Calculated properties

| Crystal | Symmetry | System | Functional | Remark | Result | experiment |
|---|---|---|---|---|---|---|
| hexagonal ZnZr$_{6}$Sb$_{2}$ | P-62m, hexagonal | at 1 GPa | PBEsol | - | density of states within about 0.2 eV of the Fermi level 0.636 states/eV per atom | - |
| cubic CuZn$_{3}$S$_{4}$ | P-43m, cubic | under uniaxial strain of +3% in the [111] direction | PBEsol | - | volume 18.8 Å³ per atom | - |
| tetragonal Ir$_{2}$MgO$_{6}$ | P-42$_{1}$m, tetragonal | - | LAK | doubtful: it includes the strain energy of another functional's geometry | energy relative to the P42/mnm order 73.16 meV/atom | - |
| hexagonal Ni$_{9}$Pt | P-6m2, hexagonal | ferromagnetic configuration | BEEF-vdW | - | density of states within about 0.2 eV of the Fermi level 2.028 states/eV per atom; spin polarisation near the Fermi level -83.65 %; largest spin moment on one atom 0.696 μB | - |
| Sn8GeSi7 | P-4 | - | HSE06 | - | calculated smallest direct gap 0.743 eV | - |
| BaSi7P10 | P1 | - | PET-OMat-S (machine-learned potential) | - | formation energy -0.31 eV per atom | - |
| orthorhombic SnSi$_{5}$Ge$_{6}$ | C222, orthorhombic | - | LDA | - | formation energy 0.04 eV per atom | - |
| Ga4NP2As | Cm | +1.5% uniaxial strain along [001] | r²SCAN | - | volume 18.4 Å³ per atom | - |
| InGeS3 | C2/m | at 1 GPa | r²SCAN+D3(BJ) | doubtful | hole mass (harmonic mean over directions) 0.791 m_e | - |
| rhombohedral Sn$_{4}$Ge$_{5}$Si$_{5}$ | R3m, rhombohedral | - | r²SCAN | - | volume 25.1 Å³ per atom | - |
| cubic PbRhTiLi | F-43m, cubic | at the lattice parameters of LiZrRhPb | DD-RSH-CAM | - | calculated smallest direct gap 1.688 eV | - |
| monoclinic Al$_{4}$AgCo$_{2}$Ir | C2/m, monoclinic | ordered R-3m structure | BEEF-vdW | - | density of states within about 0.4 eV of the Fermi level 0.546 states/eV per atom | - |
| orthorhombic Nb$_{3}$W$_{2}$Ta$_{3}$ | Imm2, orthorhombic | at 12 GPa | PET-OMat-S (machine-learned potential) | - | volume 16.7 Å³ per atom | - |
| monoclinic W$_{5}$S$_{8}$ | C2/m, monoclinic | - | r²SCAN | - | formation energy -0.61 eV per atom | - |
| orthorhombic Ag$_{4}$Au$_{3}$ | Immm, orthorhombic | under uniaxial strain of +1.5% in the [100] direction | PBEsol | - | volume 16.8 Å³ per atom | - |
| BaPbHgO2I2 | Cm | - | LDA | - | mean electron effective mass 0.72 electron masses | - |
| cubic Cr$_{2}$CdTe$_{4}$ | Fd-3m, cubic | - | r²SCAN | - | net magnetic moment 0.86 μB per atom | - |
| Heusler NbCo2Al | Fm-3m | -1.5% uniaxial strain along [001], other dimensions held | vdW-DF-cx | - | density of states within about 0.2 eV of the Fermi level 0.435 states/eV per atom; mean Fermi velocity 2.756 10⁵ m/s; spin polarisation near the Fermi level 25.60 %; largest spin moment on one atom 0.981 μB | unstrained NbCo2Al (Fm-3m): ordered moment 0.67 μB (for Co) |
| rhombohedral GaAl$_{2}$Sc$_{2}$N$_{5}$ | R-3m, rhombohedral | - | PET-OMat-S (machine-learned potential) | - | lowest optical phonon at the zone centre (negative if imaginary) 104.7 cm⁻¹ | - |
| monoclinic CuNi$_{2}$Zr$_{2}$ | C2/c, monoclinic | - | PET-OMat-S (machine-learned potential) | - | volume 15.5 Å³ per atom | - |
| tetragonal Al$_{2}$NiIr$_{2}$MnHf$_{2}$ | P-4m2, tetragonal | - | PBEsol | - | formation energy -0.74 eV per atom | - |
| AlGaIn6N6Sb2 | Cm, #8 | at the lattice parameters of AlGaIn6N6As2 | PBEsol | - | density of states within about 0.4 eV of the Fermi level 0.176 states/eV per atom | - |
| ThCu2As2 | P-3m1 | - | HSE06 | doubtful: it includes the strain energy of another functional's geometry | formation energy -0.82 eV per atom | - |
| MnFe5PtCo | Amm2 | - | r²SCAN | - | density of states within about 0.2 eV of the Fermi level 0.410 states/eV per atom; spin polarisation near the Fermi level -30.07 %; largest spin moment on one atom 3.263 μB | - |
| monoclinic Al$_{2}$B$_{4}$As$_{3}$PSb$_{2}$ | Cm, monoclinic | - | r²SCAN | - | calculated smallest direct gap 0.745 eV | - |
| tetragonal Ni$_{6}$GaZr | P4/mmm, tetragonal | - | PBEsol | - | bulk modulus 198 GPa | - |
| Cd2Mn2SeTe3 | P3m1 | - | r²SCAN | - | mean electron effective mass 0.11 electron masses | - |
| triclinic C$_{16}$H$_{2}$Br$_{2}$F$_{10}$N$_{4}$ | P-1, triclinic | at 4 GPa | evGW0@r²SCAN | - | calculated band gap 4.05 eV | - |
| orthorhombic GaCo$_{5}$C$_{2}$ | Immm, orthorhombic | (001) in-plane biaxial strain of +1% | PBEsol | - | net magnetic moment 0.00 μB per atom | - |
| monoclinic AgTe$_{2}$O$_{5}$ | C2/c, monoclinic | (001) in-plane biaxial strain of +1.6% | r²SCAN+D3(BJ) | - | volume 15.2 Å³ per atom | - |
| trigonal Co$_{2}$Ag$_{2}$In$_{3}$Sb$_{3}$ | P3m1, trigonal | - | HSEsol | - | density of states within about 0.2 eV of the Fermi level 0.355 states/eV per atom | - |
| monoclinic Sn$_{2}$AgNi$_{3}$Sb | Cm, monoclinic | - | LAK | - | density of states within about 0.2 eV of the Fermi level 0.402 states/eV per atom | - |